Calculated properties

## TaInS2 (space group P-6m2)
GGA-PBEsol results
volume per atom: 20.2 Å^3/atom

## Hg3ZnSe4 (space group P3m1)
WC results
volume per atom: 27.6 Å^3/atom

## KBiTi2O6 (space group Amm2)
GGA-PBEsol results
remark: doubtful
electron band mass: 1.38 mₑ

## Zn5C2Te (space group P-62m)
PBE+D3 results
formation energy per atom: 0.35 eV per atom

## CuSn3O4 (space group P4/mmm)
MACE-MPA-0 (machine-learned potential) results
remark: without LO-TO splitting
top zone-centre optical mode: 494 cm⁻¹

## GeBi4Te7 (space group P-3m1), -1.5% strain along the [0001] axis, no transverse cell relaxation
rev-vdW-DF2 results
E_strain: 1.347 meV atom⁻¹
uniaxial stress (tension positive): -0.668 GPa

## AgO4I (space group I-42m), biaxially strained by +2.4% in the (001) plane
HSE06@PBE results
theoretical smallest direct gap: 2.450 eV

## MgGa2As2 (space group Cmmm)
PET-OMAD-S (machine-learned potential) results
formation energy per atom: 0.10 eV per atom

## Y2CuS4 (space group I4/mmm)
SevenNet-0 (machine-learned potential) results
volume per atom: 20.4 Å^3/atom

## ScGa (space group Pm-3m)
GGA-PBE results
incompressibility: 77 GPa

## Rb6MnO4 (space group P63mc)
GGA-PBEsol results
remark: not the ground state
formation energy per atom: -1.11 eV per atom

## Mn2PBr (space group R-3m)
SevenNet-0 (machine-learned potential) results
remark: not the ground state
C44: 7.62 GPa
Voigt-Reuss-Hill Poisson ratio ν_VRH: 0.375
longitudinal sound velocity vl (polycrystalline): 4.246 km s⁻¹
transverse sound velocity vt of the polycrystalline aggregate: 1.901 km s⁻¹
Debye temperature from elastic constants: 237.5 K

## GeSi5 (space group P3m1), biaxially strained by -2% in the (0001) plane
PET-OMAD-S (machine-learned potential) results
volume per atom: 19.8 Å^3/atom

## BaCaHf2O6 (space group Pmm2)
GGA-PBE results
D_calc: 7.269 g cm⁻³
mean nearest-neighbor separation: 2.175 Å
unit-cell parameter a: 4.149 Å
lattice parameter b: 8.281 Å
c-axis lattice parameter: 4.192 Å
average nearest-neighbor distance at the 4-coordinate Ca site: 2.454 Å

## cadmium ferrite (space group I41/amd)
PET-OMat-S (machine-learned potential) results
remark: doubtful
volume per atom: 12.3 Å^3/atom

## C (space group Fd-3m), +3% biaxial strain in the (001) plane, other dimensions held
DFT-LDA results
remark: without LO-TO splitting
top zone-centre optical mode: 1270 cm⁻¹
expt.: unstrained C (diamond, Fd-3m): highest zone-centre phonon = 1333 cm⁻¹ (single crystal, confocal micro-Raman)

## Mn6SnGeC2 (space group P4/mmm), uniaxial strain ∥ [001]: +1%
GGA-PBE results
average lateral strain: -0.191 %

## CoPdF4 (space group Cmmm)
PBEsol+U results
remark: doubtful: the run may have ended in a false, metastable or unconverged electronic or spin state
N(E) within ~0.2 eV of EF: 1.649 states/eV per atom
degree of spin polarisation around EF: -28.49 %
highest spin moment of any atom: 2.763 μB

## cadmium(II) iodide, free-standing 2D crystal
r²SCAN+rVV10 results
theoretical smallest direct gap: 3.219 eV

## zinc-blende aluminum nitride, biaxially strained by -1% in the (111) plane
GGA-PBE results
E_strain: 3.323 meV atom⁻¹
average of the two in-plane principal stresses (tension taken as positive): -4.988 GPa

## Ta2S5 (space group I4/mmm)
RPBE results
remark: doubtful: it includes the strain energy of another functional's geometry
formation energy per atom: -0.49 eV per atom

## β-germanium(IV) nitride, P63 before optimization
MACE-MPA-0 (machine-learned potential) results
volume per atom: 12.7 Å^3/atom

## ThNi2Ge2 (space group I4/mmm), biaxially strained by +0.75% in the (001) plane
AM05 results
volume per atom: 16.5 Å^3/atom

## Mg4As2S (space group P4/mmm)
optB88-vdW results
N(E) within ~0.2 eV of EF: 0.401 states/eV per atom

## marcasite-type iron diphosphide (space group Pnnm)
GGA-PBE results
lowest zone-center optical phonon frequency (negative if imaginary): 209.8 cm⁻¹

## CuIn2 (space group Amm2), at 2 GPa
PET-OMAD-S (machine-learned potential) results
volume per atom: 20.7 Å^3/atom

## half-Heusler TaFeSb (space group F-43m)
WC results
volume per atom: 17.2 Å^3/atom

## W5Ge3Si7 (space group Fmm2)
GGA-PBEsol results
N(E) within ~0.4 eV of EF: 0.174 states/eV per atom

## V2WMoTe8 (space group Pmm2)
rev-vdW-DF2 results
formation energy per atom: -0.21 eV per atom

## Mo2Se3Te (space group P3m1), biaxially strained by -1% in the (0001) plane
DFT-LDA results
harmonic mean of the directional hole effective masses: 1.146 mₑ

## beta-brass (CuZn) (space group Pm-3m)
GGA-PBE results
unit-cell parameter a: 2.959 Å
D_calc: 8.261 g cm⁻³
mean nearest-neighbor separation: 2.563 Å
expt.: a = 2.959 Å (quoted from ICSD), density = 8.32 g/cm³ (zhanghengite, calculated from X-ray cell)

## NiAs-type chromium antimonide (space group P63/mmc), ferromagnetic (10-10) planes stacked antiferromagnetically
SCAN results
remark: doubtful: it includes the strain energy of another functional's geometry
energy relative to the FM-initialized state: 30.66 meV per Cr atom